C6H9IO4 (P212121): theory against experiment

Volume. Calculations give 9.22 Å³/atom with r²SCAN+rVV10. Measurements give 9.51 Å³/atom (120 K, diffraction).